First-principles data

Calculations on Sc2Mg5TiNi2 (P4/mmm) with PBE yield a crystal density of 3.18 g cm⁻³, an energy relative to competing phases of 20 meV/atom, an E_coh of 3.24 eV/atom and a total density of states (TDOS) at E_F of 0.74 per eV per atom.

With r²SCAN, we obtain for LiLuC (P4/nmm) a V/N of 12.7 Å3/atom.

With r²SCAN, we obtain for Mg3MnO4 (Pm-3m) a ΔE_f of -2.67 eV/atom.

Calculations on CsCuZrSe3 (Cmcm) with r2SCAN+rVV10 yield a V/N of 26.4 Å3/atom. Experiment gives CsCuZrSe3 (Cmcm) a volume of 26.32 Å³/atom (153 K, diffraction).

With r²SCAN, we obtain for ScCoGa5 (P4/mmm) a crystal density of 6.81 g cm⁻³, an energy relative to competing phases of -29 meV/atom, an E_coh of 3.71 eV/atom and a total density of states (TDOS) at E_F of 0.29 per eV per atom.

With r²SCAN, we obtain for EuHg3 (P63/mmc) a V/N of 25.9 Å3/atom.

With PBE, we obtain for RhSn4 (Fd-3m) a magnetization M of 0.00 μB per atom.

With derived from G0W0@HSE06, we obtain for LiSrAs (P63/mmc) (start: HSE06) a ΔE_g (G₀W₀ − HSE06) of 0.57 eV.

Calculations on NpFeSi (Pnma) with r²SCAN yield a magnetization M of 0.00 μB per atom.

With r²SCAN, we obtain for RbMnSb2 (I4/mmm) a crystal density of 4.82 g cm⁻³, an energy relative to competing phases of 49 meV/atom, an E_coh of 2.63 eV/atom and a total density of states (TDOS) at E_F of 0.39 per eV per atom.

Calculations on Ta3ReB4 (Immm) with PBE yield a shear modulus of 157.7 GPa and an E-modulus of 396 GPa.

Calculations on MgGa (P4/mmm) with PBE yield a magnetization M of 0.00 μB per atom.

Calculations on As2OS2 (Cm) with r2SCAN+rVV10 yield a V/N of 25.0 Å3/atom.

Calculations on Na4Ga3As3O2 (P3m1) (treated as non-magnetic) with r²SCAN yield a crystal density of 4.13 g cm⁻³ and an E_coh of 3.27 eV/atom.

With r²SCAN, we obtain for CaPt(CN)2 (Imma) a V/N of 17.1 Å3/atom.

Calculations on SiHCl3 (Pnma) with r²SCAN yield an ε_∞ (r2SCAN) of 2.50.

With r2SCAN+U, we obtain for Cs2NiCoO4 (Cmc21) a site magnetic moment (max.) of 2.71 μB, a saturation magnetisation μ_0M_s of 0.00 T and an energy of the lowest non-ferromagnetic order relative to the ferromagnetic state of -176 meV per magnetic atom.

Calculations on NaAu2Ga2 (C2/m) with r²SCAN yield a ΔE_f of -0.33 eV/atom.

With PBE, we obtain for MnCo3NiAl3 (R-3m) a magnetization M of 0.62 μB per atom.

Calculations on NaLaO2 (I41/amd) with HSE06 yield a theoretical band gap of 4.74 eV.

With HSE06, we obtain for ordered Cs0.5Na0.5Sn (C2/c) a theoretical band gap of 1.10 eV.

Calculations on CaZnAl (Pnma) with r²SCAN yield a ΔE_f of -0.34 eV/atom.

With HSE06, we obtain for Na3LiGe2O6 (P1) a theoretical minimum direct band gap of 5.29 eV.

Calculations on WSe2 (R3m) with PBE yield a ΔE_f of -0.56 eV/atom. Experiment gives WSe2 (P63/mmc) a formation enthalpy of -190.2 kJ/mol, or -0.6571 eV/atom (298.15 K, third-law evaluation of vapour pressures at 1173-1423 K, uncertainty 10 kJ/mol, Knudsen effusion).

Calculations on Rb2LiFeO4 (C2) with PBE yield a crystal density of 3.71 g cm⁻³, an energy relative to competing phases of -2 meV/atom and an E_coh of 4.07 eV/atom.

Calculations on BaVO3 (Pm-3m) with r²SCAN yield a site magnetic moment (max.) of 0.87 μB and a saturation magnetisation μ_0M_s of 0.19 T.

With r²SCAN, we obtain for ZrTaC2 (R-3m) a crystal density of 10.26 g cm⁻³, an E_coh of 8.12 eV/atom and a total density of states (TDOS) at E_F of 0.27 per eV per atom.

With HSE06, we obtain for TlBiPo2 (R-3m) a theoretical band gap of 0.11 eV.

Calculations on Np2Ru2Sn (P4/mbm) with r²SCAN yield a ΔE_f of -0.39 eV/atom.

With r2SCAN+rVV10, we obtain for LiCu3Tc2O6 (P-1) a ΔE_f of -1.34 eV/atom.

Calculations on Zr2SiO6 (C2/c) with r²SCAN yield a crystal density of 5.36 g cm⁻³, an energy relative to competing phases of 76 meV/atom and an E_coh of 7.13 eV/atom.

With PBE0, we obtain for NaMgAlF6 (P321) a ΔE_f of -3.54 eV/atom.